Calculated properties

[DFT (PBE)] magnesium manganese oxide (MgMn4O8) in R-3m, antiferromagnetic order between adjacent (11-20) planes (remark: doubtful: it includes the strain energy of another functional's geometry): energy referenced to the solution from a ferromagnetic initial guess = -44.69 meV per Mn atom
[DFT (PBE)] tantalum nickel boride (Ta3Ni20B6) in Fm-3m: formation energy from the elements = -0.38 eV/atom
[MACE-MPA-0+D3(BJ) (machine-learned potential)] AlLiNbO6Sc in Pm (remark: without LO-TO splitting): top zone-centre optical mode = 876 cm^-1
[DFT (PBE)] ZrO2 in P42/nmc, -3% biaxial strain in the (001) plane (remark: without LO-TO splitting): top zone-centre optical mode = 683 cm^-1; vs lab value: unstrained ZrO2 (tetragonal, P42/nmc): highest zone-centre phonon 648 cm⁻¹ (powder, Raman spectroscopy)
[DFT (PBE)] magnesium zinc oxide (MgZnO2) in Cmmm, +0.8% (001) biaxial strain: lowest q = 0 optical phonon frequency ν_opt (minus sign if imaginary) = 73.52 cm^-1
[DFT (PBEsol)] Au2GePSb in Amm2: mean density of states in a window of roughly ±0.2 eV centred on EF = 0.384 states/eV per atom
[DFT (PBEsol)] B2NP in P3m1: lattice parameter a = 2.876 angstrom, lattice parameter c = 4.854 angstrom, mass per unit volume = 3.181 g/cm³, mean distance to the closest neighbouring atom = 1.689 angstrom
[r2SCAN meta-GGA] Al4CN3Ti8 in P-3m1, +2% equibiaxial strain in (0001), other strain components zero: mean density of states in a window of roughly ±0.4 eV centred on EF = 0.440 states/eV per atom, strain energy = 12.06 meV per atom, average of the two in-plane principal stresses (tension taken as positive) = 7.164 GPa
[DFT (PBE)] As4Mg2SiSn in I-4, -2% (110) biaxial strain: calculated band gap = 1.24 eV
[DFT (PBEsol)] rock-salt PbS: CBM effective mass = 0.14 m0; vs lab value: electron mass 0.16 m_e (300 K, n-type, 1-17e17 cm-3, apparent Faraday mass assuming spherical energy surfaces, Faraday rotation)
[DFT (PBEsol)] titanium tungsten iridium silicide (Ti4W3IrSi8) in Pm, under an applied pressure of 12 GPa: distance from Ir to its farthest first-shell neighbor = 2.538 angstrom, ΔV/V0 = -5.455 %
[mBJ] Hf2O8SiSn in Cmm2: hole effective mass (harmonic mean over directions) = 2.463 m0
[DFT-LDA] intermetallic Li3Au in Fm-3m: mean density of states in a window of roughly ±0.2 eV centred on EF = 0.327 states/eV per atom, average vF = 7.218 10⁵ m/s, modulus of rigidity (Hill average) = 12.04 GPa, modulus of elasticity (Hill average) = 33.03 GPa, elastic modulus C11 = 45.50 GPa, elastic modulus C12 = 41.55 GPa
[r2SCAN meta-GGA] yttrium thallium gallium oxide (Y2TlGaO6) in R3: volume = 13.2 A^3/atom
[r²SCAN+rVV10] SeSn2Te in P4/mmm: volume = 29.4 A^3/atom
[DFT-LDA] Ba2ZrTiO6 in Fm-3m, -1% uniaxial strain along [110]: mass per unit volume = 6.426 g/cm³, mean distance to the closest neighbouring atom = 2.145 angstrom, shortest O nearest-neighbour distance = 1.955 angstrom, distance from O to its farthest first-shell neighbor = 2.086 angstrom, mean transverse strain ε_trans = 0.259 %
[DFT (PBEsol)] intermetallic TiCo2 in P63/mmc: mass per unit volume = 7.759 g/cm³, mean distance to the closest neighbouring atom = 2.434 angstrom, lattice parameter a = 4.653 angstrom, lattice parameter c = 7.566 angstrom, mean bond length between the Ti site and its 16 nearest neighbours = 2.753 angstrom
[MS2] erbium arsenide (ErAs) in Fm-3m: magnetic moment per atom = 1.45 μ_B/atom
[DFT-LDA] AlBP2 in P-6m2: mean density of states in a window of roughly ±0.4 eV centred on EF = 0.289 states/eV per atom
[HSEsol] S5Se3Sn4, 2D sheet, uniaxially strained in-plane by +1%, normal to a shortest lattice vector, remaining dimensions unchanged: calculated band gap = 1.74 eV
[DFT (PBE)] wurtzite CdS: energy relative to zinc blende = -1.23 meV per atom
[DFT (PBE)] CdHgZnTe3 in Cc: formation energy from the elements = -0.37 eV/atom
[PBE+D3(BJ)] NbPCl in P-6m2, at 6 GPa: volume = 16.9 A^3/atom
[optB88-vdW] BaLuO2I in Cmcm: calculated band gap = 2.81 eV